{"compound": "Fe2Sb", "space_group": "P4/nmm, #129", "method": "DFT (r2SCAN)", "net moment [μB per atom]": 1.78}
{"compound": "Ruddlesden-Popper O4Sr2Ti", "method": "rigid-ion Morse (force field)", "remark": "without LO-TO splitting", "top optical phonon [cm⁻¹]": 691, "measured": "highest zone-centre phonon = 578 cm⁻¹ (powder, Raman)"}
{"compound": "CoIr2Si6", "space_group": "I4/mmm, #139", "method": "LDA (VWN)", "density of states within about 0.2 eV of the Fermi level [states/eV per atom]": 0.349}
{"compound": "perovskite F3MnRb", "system": "-4.5% biaxial strain in the (001) plane", "method": "DFT (PBEsol)", "density [g/cm³]": 4.586, "mean distance to the nearest neighbour [Å]": 2.220, "shortest distance from Mn to its first shell of neighbours [Å]": 2.017, "longest distance from Mn to its first shell of neighbours [Å]": 2.196, "strain normal to the (001) plane [%]": 3.966, "measured": "unstrained F3MnRb (perovskite, Pm-3m): density = 4.32 g/cm³"}
{"compound": "delta-AlHO2", "space_group": "Pnnm, #58", "method": "PBEsol+D3(BJ)", "energy relative to the Pnma structure [meV/atom]": 14.39}
{"compound": "B2 HgMn", "system": "-3% biaxial strain in the (111) plane", "method": "DFT (PBE)", "net moment [μB per atom]": 0.00}
{"compound": "O6Pb2RuTi", "space_group": "I4/m, #87", "method": "SevenNet-0 (machine-learned potential)", "lowest optical phonon at the zone centre (negative if imaginary) [cm⁻¹]": -64.25}
{"compound": "YSc3Al2N6", "space_group": "P-3m1", "method": "DFT (PBE)", "energy relative to the P3m1 order with 17% unlike pairs [meV/atom]": 2.815}